Compound; Symmetry; Case; Functional; Remark; Result; observed
orthorhombic HfV₂C₂; Immm; -; SevenNet-l3i5 (machine-learned potential); -; volume 12.1 Å³ per atom; -
cubic zinc sulphide; -; -; r2SCAN+D4; -; static permittivity 8.4; static permittivity 8.9 (300 K, oscillator fit to infrared reflectivity)
cubic Sn₇C; P-43m; [001]–[110] shear strain: +3%; HSE06; -; calculated band gap 0.00 eV; -
tetragonal Hf₄IrAu; P4/mmm; [001] axis strained by +3%, remaining dimensions unchanged; PBEsol; -; "density of states within about 0.2 eV of the Fermi level 0.534 states/eV per atom; energy relative to the unstrained cell 10.32 meV/atom; uniaxial stress, positive in tension 5.596 GPa"; -
Na7TaO6; R3; -; r2SCAN+D3(BJ)-ATM; -; calculated smallest direct gap 3.517 eV; -
KAlSi; P-6m2; -; r²SCAN; doubtful: two programs disagree under PBEsol; "mean distance to the nearest neighbour 2.852 Å; lattice constant a 4.224 Å; mean distance from the Al site to its 3 nearest neighbours 2.439 Å"; -
LiScNiSi; F-43m; -1.2% biaxial strain in the (001) plane; HSE06; -; volume 12.9 Å³ per atom; -
rhombohedral AlSiTe; R-3m; -; rVV10; -; volume 27.8 Å³ per atom; -
monoclinic Fe₆Co₃Si₂Ge; C2/m; -; r²SCAN; -; "density of states within about 0.4 eV of the Fermi level 0.711 states/eV per atom; spin polarisation near the Fermi level -38.90 %; highest zone-centre vibration of the computed cell 355.1 cm⁻¹; largest spin moment on one atom 2.776 μB; energy of mixing from Fe2CoGe and Fe2CoSi in the P4/mmm structure 6.027 meV/atom"; -
trigonal SrZn₂F₆; P-31m; -; PBEsol; -; "shear modulus (Hill average) 25.75 GPa; Young's modulus (Hill average) 69.10 GPa; elastic constant C11 113.1 GPa; elastic constant C12 63.85 GPa; elastic constant C13 56.99 GPa"; -
monoclinic BiSbTe₃; P2/m; external pressure of 0.5 GPa; r2SCAN+D3(BJ); -; "longest distance from Te to its first shell of neighbours 3.217 Å; change in volume -1.638 %"; -
tetragonal TaNbMo₂; P4/mmm; -; HSEsol+SOC; -; calculated band gap 0.00 eV; -
CdI2-type titanium ditelluride; -; -; SCAN+rVV10; -; "density of states within about 0.2 eV of the Fermi level 0.432 states/eV per atom; mean Fermi velocity 4.094 10⁵ m/s"; -
tetragonal aluminum niobate; I-4m2; I-4m2 starting geometry; HSE06; -; calculated band gap 3.07 eV; -
cubic platinum digermanide; Fm-3m; -; rev-vdW-DF2; without LO-TO splitting; top optical phonon 165 cm⁻¹; -
orthorhombic WRuCoIr; Pmmm; -; r²SCAN; -; "density 16.67 g/cm³; mean distance to the nearest neighbour 2.639 Å; lattice constant a 3.710 Å; lattice constant b 3.755 Å; lattice constant c 3.834 Å; mean distance from the Ir site to its 12 nearest neighbours 2.663 Å"; -